Calculated properties

KNbO3 in Amm2 by LDA -> ΔEf -2.94 eV per atom; vs expt.: formation enthalpy -1336 kJ/mol, or -2.769 eV/atom (orthorhombic perovskite, powder, 298 K, oxide melt solution calorimetry with thermochemical cycle)